Compound & Space group & Case & Functional & Remark & Calculated energy band gap [eV] & experimental value \\
\hline
CaS₂C₂O₆F₆ & R3̄, No. 148 & - & HSE06+D3(BJ) & - & 8.62 & - \\
Pt3Se4 & R-3m & at 1 GPa & r2SCAN & - & 0.00 & - \\
Li₂YScTe₄ & Imma, No. 74 & - & PBEsol & - & 0.41 & - \\
La2Ni2O5 & C2/c & - & HSE06 & - & 2.40 & - \\
LiHg₂TlS₄ & I4̄2m, No. 121 & - & r2SCANh & - & 1.32 & - \\
AlGeTe₃ & P3̄1m, No. 162 & using the InGeTe₃ cell parameters & GW (G0W0 from PBEsol) & - & 1.24 & - \\
Ca4Au2Se & P21/m & - & HSE06 & - & 0.00 & - \\
ordered GaAs₀.₄Sb₀.₆ & I4̄m2, No. 119 & uniaxial [110] strain of +1.6% & GW (G0W0 from r2SCAN) & - & 0.86 & - \\
HgFeRh₄Al₂ & P4/mmm, No. 123 & - & optB88-vdW & - & 0.00 & - \\
TaNb₂W₄Cu & R3̄m, No. 166 & - & HSE12s & - & 0.00 & - \\
Bi₂Te₃ (bismuth telluride) & P2₁/m, No. 11 & - & r2SCAN & - & 1.15 & Bi2Te3 (rhombohedral tetradymite, R-3m): band gap = 0.15 eV (spectroscopy) \\
Cu₂ZnSi₂ & C2/m, No. 12 & (001) biaxial strain, ε∥ = +2%, ε⊥ = 0 & HSE06 & - & 0.00 & - \\
C₂H₁₂F₆N₆Ti & C2/m, No. 12 & (001)-plane biaxial strain: -1.2% & r2SCAN+D3(BJ) & - & 3.12 & - \\
BaAsO3 & Fm-3m & - & HSE06 & - & 1.35 & - \\
ScGaNb₂O₈ & P1̄, No. 2 & (010)-plane biaxial strain: +1.5% & HSE06 & - & 4.72 & - \\
SrMg₃PbN₄ & P1, No. 1 & Cm site ordering, fraction of unlike pairs = 46% & TASK & doubtful: a label or description may not fit the structure that was computed & 1.17 & - \\
ZrNH & P4222 & - & LDA & - & 0.17 & - \\
BaIn4Sb2 & C2/m & - & HSE06 & - & 0.00 & - \\
MnNiCl₆ & P3̄1m, No. 162 & - & MS2 & - & 1.31 & - \\
ordered Sc₀.₁₂₅Al₀.₇₅Ga₀.₁₂₅N & P3m1, No. 156 & - & SOGGA11-X & - & 5.98 & - \\
Na₆Si₂O₇ (sodium pyrosilicate) & P2/c, No. 13 & (001)-plane biaxial strain: +2% & HSE06 & - & 4.99 & - \\
CS2 & P42/mnm & - & HSE06+D3 & - & 4.06 & - \\
PtSn₄ & Ccce, No. 68 & uniaxial [100] strain of +0.5% & HSE12 & - & 0.00 & unstrained PtSn4 (orthorhombic PtSn4 type, Ccce): band gap = 0 eV (metallic, no gap) \\
C₁₀H₁₂N₂O₈S₂ & P1̄, No. 2 & - & r2SCAN+D3(BJ) & - & 3.85 & - \\
Li₂HgGeS₂Se₂ & Fmm2, No. 42 & - & r2SCAN & - & 1.53 & - \\
Ta₆Pd₇ & R3̄m, No. 166 & using the Ta₆Ni₇ cell parameters & HSE06 & - & 0.00 & - \\
Ca₈Co & Fm3̄m, No. 225 & uniaxial [110] strain of -0.75% & LDA & - & 0.00 & - \\
ordered W₀.₅Mo₀.₅O₃ & P4/mmm, No. 123 & pressurized to 5 GPa & MS2 & doubtful: the gap is so narrow that the bands may be crossed or inverted & 0.07 & - \\
Mg₄Pt₂GaGe & P6̄m2, No. 187 & - & LDA & - & 0.00 & - \\
ordered MnGa₀.₂₅Al₀.₇₅ & Pmmm, No. 47 & FM & MVS & - & 0.00 & - \\
K₂TeAt₆ & I4/m, No. 87 & - & HSE06 & - & 1.73 & - \\
In2Al2As3Sb & R3m & on the lattice of In2Al2P3Sb & LDA & - & 0.00 & - \\